DFT results

At the r²SCAN level, Hf7Ge3O20 (space group C2) shows a calculated minimum direct energy gap of 4.85 eV.
According to HSE06, beta-Sb2O3 has a calculated minimum direct energy gap of 3.00 eV. In experiments on Sb2O3 (Pccn), the optical gap is 3.3 eV (orthorhombic).
At the r2SCAN+rVV10 level, VN2F2 (space group P4/mmm) shows a calculated minimum direct energy gap of 0.63 eV.
According to HSE06, InSnGeTe (space group R-3m) has a calculated minimum direct energy gap of 0.52 eV.
According to r2SCAN+rVV10, Au2ReBr6 (space group P-1) has a calculated minimum direct energy gap of 1.17 eV.
At the HSE06 level, K2WO4 (space group C2/m) shows a calculated minimum direct energy gap of 6.39 eV.
According to HSE06, Na2HfTeO6 (space group P21/c) has a calculated minimum direct energy gap of 4.96 eV, a density of 6.32 g/cm3 and a decomposition energy (negative if stable) of -24 meV per atom.
At the HSE06 level, cubic elpasolite Cs2KYF6 shows a calculated minimum direct energy gap of 8.91 eV.
At the HSE06 level, Yb3Hf2O7 (space group Cmc2_1) shows a calculated minimum direct energy gap of 2.19 eV, a calculated SOC-corrected band gap of 1.63 eV, a density of 10.04 g/cm3 and a decomposition energy (negative if stable) of 11 meV per atom.
According to r²SCAN, FeAlO3 (space group R3c) has a calculated minimum direct energy gap of 1.88 eV.
At the HSE06 level, ordered Cs0.75Li0.25Pb (space group Cmcm) shows a calculated minimum direct energy gap of 0.99 eV.
According to r²SCAN, MnCN2 (space group P6_3/mmc) has a calculated minimum direct energy gap of 2.34 eV.
According to HSE06, RbBa2Nb3O10 (space group Amm2) has a calculated minimum direct energy gap of 2.96 eV.
At the r2SCANh level, Si2SeS3 (space group P21) shows a calculated minimum direct energy gap of 3.79 eV, a density of 2.77 g/cm3 and a decomposition energy (negative if stable) of 55 meV per atom.
At the HSE06 level, YAsOCl (space group P-3m1) shows a calculated minimum direct energy gap of 1.96 eV.
At the HSE06 level, TlMgVO4 (space group P1) shows a calculated minimum direct energy gap of 4.77 eV.
At the HSEsol level, Tl2LuYTe4 (space group I-42m) shows a calculated minimum direct energy gap of 1.39 eV, a density of 7.40 g/cm3 and a decomposition energy (negative if stable) of 226 meV per atom.
According to HSE06, RbVCl6 (space group F-43m) has a calculated minimum direct energy gap of 1.93 eV.
At the r²SCAN level, BaSr3Nb2Mo2O12 (space group R32) shows a calculated minimum direct energy gap of 0.36 eV.
According to LAK, CaMgSi (space group Pnma) has a calculated minimum direct energy gap of 0.28 eV. Experimentally, it has a band gap of 0.26 eV (photoemission).
According to HSE06, SrCuMnF7 (space group C2/c) has a calculated minimum direct energy gap of 2.86 eV.
At the r²SCAN level, K2NiMn2S4 (space group C222) shows a calculated minimum direct energy gap of 0.59 eV.
According to r2SCAN+rVV10, CuFeCl6 (space group P2/c) has a calculated minimum direct energy gap of 0.83 eV.
According to HSE06, cubic perovskite CsCaF3 (space group Pm-3m) has a calculated minimum direct energy gap of 9.24 eV.